{"compound": "Cs₂FeBrF₆", "space_group": "I4/mmm, tetragonal", "system": "↑↓↑↓ spin stacking of (001) planes", "method": "N12-SX", "total magnetic moment per atom [μB per atom]": 0.00}
{"compound": "Hf₉Fe₆CoIn₁₄ intermetallic", "space_group": "Fm3̄m, cubic", "method": "PBE", "heat of formation [eV atom⁻¹]": -0.21}
{"compound": "MgTaAu₆ intermetallic", "space_group": "P4/mmm, tetragonal", "method": "OFR2", "heat of formation [eV atom⁻¹]": -0.07}
{"compound": "Rb₂CdPbTe₄ (rubidium cadmium lead telluride)", "space_group": "I4̄2m, tetragonal", "method": "r²SCAN", "average volume per atom [A^3/atom]": 37.8}
{"compound": "AgAuCu₃In intermetallic", "space_group": "P3̄m1, trigonal", "system": "P3̄m1 site ordering, fraction of unlike pairs = 100%", "method": "AM05", "remark": "doubtful: it includes the strain energy of another functional's geometry", "relative energy E_rel (reference: P3m1 ordering) [meV/atom]": 3.650}
{"compound": "V₂C (vanadium carbide)", "space_group": "P3̄m1, trigonal", "method": "SevenNet-l3i5 (machine-learned potential)", "bulk modulus B [GPa]": 208}
{"compound": "C₆H₄N₂O", "space_group": "P2₁/c, monoclinic", "method": "r²SCAN+D4", "average volume per atom [A^3/atom]": 10.2, "experimental value": "volume = 10.66 Å³/atom (295 K, diffraction)"}
{"compound": "Sr₂In₆Cd intermetallic", "space_group": "P3̄m1, trigonal", "method": "AM05", "N(E) within ~0.2 eV of E_F [states/eV per atom]": 0.441}
{"compound": "InGaMgO4", "space_group": "R3m", "system": "+0.8% biaxial strain in the (0001) plane", "method": "revTPSS", "average volume per atom [A^3/atom]": 11.9}
{"compound": "FePtNiSi₃ (iron platinum nickel silicide)", "space_group": "Pmm2, orthorhombic", "method": "PBEsol+DMFT", "maximum dynamically screened moment of a d shell in the paramagnetic state [Bohr magnetons]": 0.372, "largest instantaneous d-shell moment m_inst [Bohr magnetons]": 1.690, "quasi-particle mass in units of the bare band mass": 1.272}
{"compound": "Mg2Cd5S5Se2", "space_group": "Cm", "method": "TASK", "CBM effective mass [m_0]": 0.24}
{"compound": "Hf₃Te₂ (hafnium telluride)", "space_group": "I4/mmm, tetragonal", "system": "+1.2% biaxial strain parallel to (001)", "method": "HSE06+D3(BJ)", "average volume per atom [A^3/atom]": 23.2}
{"compound": "Co₄Pd₅Ni intermetallic", "space_group": "P2/m, monoclinic", "method": "PET-OMat-S (machine-learned potential)", "lowest zone-center optical phonon frequency (negative if imaginary) [cm⁻¹]": 39.68}
{"compound": "HfSnSe₄ (hafnium tin selenide)", "space_group": "C2/m, monoclinic", "method": "MACE-MPA-0 (machine-learned potential)", "remark": "doubtful: it includes the strain energy of another functional's geometry", "heat of formation [eV atom⁻¹]": -0.80}
{"compound": "Ca₅Cd₄Sn intermetallic", "space_group": "P4/mmm, tetragonal", "method": "HSE06", "average volume per atom [A^3/atom]": 28.5}
{"compound": "AlB₂ (aluminum boride)", "space_group": "P6/mmm, hexagonal", "method": "PBEsol", "calculated electronic band gap [eV]": 0.00}
{"compound": "NbOs₃ intermetallic", "space_group": "Pm3̄m, cubic", "method": "TM", "N(E) within ~0.2 eV of E_F [states/eV per atom]": 1.042, "average electron speed at the Fermi level [10⁵ m/s]": 4.923}
{"compound": "Co10CuPd", "space_group": "P-6m2", "method": "LDA", "N(E) within ~0.4 eV of E_F [states/eV per atom]": 1.052, "near-E_F spin polarization [%]": -37.42, "max. atomic spin moment m_s [Bohr magnetons]": 1.683}
{"compound": "Sn₃Cu₂AgS₈ (tin copper silver sulfide)", "space_group": "R3̄m, rhombohedral", "method": "PBEsol", "average volume per atom [A^3/atom]": 20.9}
{"compound": "Zr₂IrPt₃Si₄ (zirconium iridium platinum silicide)", "space_group": "P4̄m2, tetragonal", "method": "HSE06", "calculated electronic band gap [eV]": 0.00}
{"compound": "RuFeIr₆ intermetallic", "space_group": "P4/mmm, tetragonal", "method": "v2-sregTM", "total magnetic moment per atom [μB per atom]": 0.00}
{"compound": "Zr₂Si (zirconium silicide)", "space_group": "I4/mcm, tetragonal", "method": "r²SCAN", "heat of formation [eV atom⁻¹]": -0.84, "experimental value": "formation enthalpy = -0.724 eV/atom (298 K)"}
{"compound": "NbAgGe₂ (niobium silver germanide)", "space_group": "P4/nmm, tetragonal", "method": "HSE03", "calculated electronic band gap [eV]": 0.00}
{"compound": "TaMoC2", "space_group": "P-6m2", "method": "MN12-SX", "N(E) within ~0.2 eV of E_F [states/eV per atom]": 0.360, "average electron speed at the Fermi level [10⁵ m/s]": 5.011}
{"compound": "Na2MgGeS4", "space_group": "I-42m", "method": "PET-MAD-S 1.6 (machine-learned potential)", "elastic constant C44 [GPa]": 9.49, "Poisson's ratio (Voigt–Reuss–Hill average)": 0.307, "longitudinal wave speed c_L in a polycrystal [km/s]": 4.434, "v_t (polycrystal) [km/s]": 2.341, "Debye temperature (elastic) [K]": 284.2}
{"compound": "Ti₃TaIn₂C₂ (titanium tantalum indium carbide)", "space_group": "P3m1, trigonal", "method": "PBEsol+DMFT", "maximum dynamically screened moment of a d shell in the paramagnetic state [Bohr magnetons]": 0.076, "largest instantaneous d-shell moment m_inst [Bohr magnetons]": 1.561, "quasi-particle mass in units of the bare band mass": 1.090}
{"compound": "YAuO2", "space_group": "P63/mmc", "method": "PBEsol", "static k value": 11.9}
{"compound": "Pb₃ZrHf₂O₉ (lead zirconium hafnium oxide)", "space_group": "Cm, monoclinic", "system": "at the lattice parameters of Pb₃ZrTi₂O₉", "method": "PBEsol", "calculated smallest valence-to-conduction band gap at the same k-point [eV]": 2.718}
{"compound": "Bi₃S₄ (bismuth sulfide)", "space_group": "R3̄m, rhombohedral", "system": "+1.6% biaxial strain parallel to (0001)", "method": "rVV10", "average volume per atom [A^3/atom]": 27.4}
{"compound": "Ag₂ZrSe₃ (silver zirconium selenide)", "space_group": "Cmc2₁, orthorhombic", "method": "PBEsol", "remark": "doubtful", "CBM effective mass [m_0]": 0.53}
{"compound": "ordered YTe₀.₅S₀.₅", "space_group": "R3m, rhombohedral", "method": "SCAN", "remark": "doubtful: it includes the strain energy of another functional's geometry", "heat of formation [eV atom⁻¹]": -1.94}
{"compound": "VS₂ (vanadium sulfide)", "space_group": "Fmm2, orthorhombic", "method": "LDA (VWN)", "calculated electronic band gap [eV]": 0.00}